First-principles data

Crystal & Symmetry & Case & Method & Remark & Result & expt. \\
\hline
CB4Cl6O & R3m, rhombohedral & at 1.5 GPa & r²SCAN+D3(BJ) & - & a-axis lattice constant 10.52 Å; c-axis lattice parameter 7.207 Å; theoretical density 2.049 g/cm3; average nearest-neighbor distance 1.610 Å; minimum distance from C to its nearest neighbors 1.127 Å; largest C–ligand distance in the first coordination shell 1.127 Å & CB4Cl6O (R3m) at ambient pressure: a = 11.15, c = 7.586 Å (292 K, diffraction) \\
Mg4STe3 & Cm & +2% biaxial strain in the (001) plane & PBEsol & without LO-TO splitting & highest Γ-point phonon frequency 316 cm⁻¹ & - \\